Computed values

Within DFT-LDA, 2H-silver gallium oxide is found to have a calculated energy gap of 0.9 eV. When AgGaO2 (3-layer polytype, R-3m) is measured, the band gap is 2.5 eV (powder, diffuse reflectance).

MnCl$_{2}$ (manganese(II) chloride) in C2/m was studied in rev-vdW-DF2, where its calculated energy gap equals 1.7 eV.

YGaAl2O6 in R3 (R3 order with 100% unlike pairs) was studied in HSE06@PBE, where its calculated energy gap equals 5.8 eV.

Within HSE, Sn$_{2}$GeSiO$_{8}$ in P2/m (-3% (001) biaxial strain) is found to have a calculated energy gap of 3.8 eV.

Within PBE+D3(BJ), CdHgZn2Te4 in I-4 (+1.5% uniaxial strain along [110]) is found to have a calculated energy gap of 0.5 eV.

ordered NiGe$_{0.5}$Si$_{0.5}$ in P2$_{1}$/m was studied in LDA (VWN), where its calculated energy gap equals 0.0 eV.

Within HSE06@PBE, a sheet of BiSbTe3 is found to have a calculated energy gap of 1.2 eV.

Sr2In2AlPb in P3m1 was studied in GGA-PBE, where its calculated energy gap equals 0.0 eV.

Within PBE0, HfTiO4 in P-4m2 (on the lattice of HfZrO4) is found to have a calculated energy gap of 4.2 eV. Experiment gives HfTiO4 (orthorhombic, Pbcn) an optical gap of 3.42 eV (nanostructure, nanocrystalline sputtered film, allowed indirect transition, optical transmission).

Within PBE+D3(BJ), BaCaH4 in Pmn21 is found to have a calculated energy gap of 2.4 eV.

YAlO$_{3}$ (yttrium orthoaluminate) in R$\bar{3}$c was studied in HSE06@PBE, where its calculated energy gap equals 7.1 eV.

Within RPBE, the hafnium nickel germanide HfNiGe in P4/nmm is found to have a calculated energy gap of 0.0 eV.

Within GGA-PBE, Au$_{2}$Ta$_{2}$P$_{3}$Cl$_{3}$ in Amm2 is found to have a calculated energy gap of 0.0 eV.

Within revPBE, Si$_{2}$GeO$_{6}$ in C222 is found to have a calculated energy gap of 4.3 eV.

Cs$_{5}$SeCl$_{3}$ in P$\bar{6}$2m was studied in HSE06@PBE, where its calculated energy gap equals 1.9 eV.

Within MS2, ZrW5N6 in C2/m is found to have a calculated energy gap of 0.0 eV.

GaP (gallium phosphide) in R$\bar{3}$m was studied in GW (G0W0 from PBEsol), where its calculated energy gap equals 1.3 eV. In experiments on GaP (F-43m), the band gap is 2.26 eV (300 K).

ordered LiCl$_{0.5}$I$_{0.5}$ in P4mm was studied in PBEsol0, where its calculated energy gap equals 6.4 eV.

Within GGA-PBE, Co$_{2}$PBi in P$\bar{6}$m2 is found to have a calculated energy gap of 0.0 eV.

the zirconium titanium carbide ZrTiC in R3m was studied in SCAN, where its calculated energy gap equals 0.0 eV.

the lanthanum bismuth iron oxide LaBiFe$_{2}$O$_{6}$ in R3 (+0.8% (0001) biaxial strain) was studied in r²SCAN, where its calculated energy gap equals 0.5 eV. Experimentally, unstrained LaBiFe2O6 (orthorhombic perovskite, Pnma) has a band gap of 2.17 eV (ceramic, UV-Vis-NIR diffuse reflectance).

Within GGA-PBEsol, a sheet of SnO (+2% uniaxial strain in its plane, at right angles to a shortest lattice vector) is found to have a calculated energy gap of 2.4 eV.

Within rev-vdW-DF2, ZrSnPtSe6 in R3 is found to have a calculated energy gap of 0.4 eV.

the magnesium zinc oxide MgZn$_{5}$O$_{6}$ in P3m1 was studied in PBE0@PBE, where its calculated energy gap equals 3.4 eV.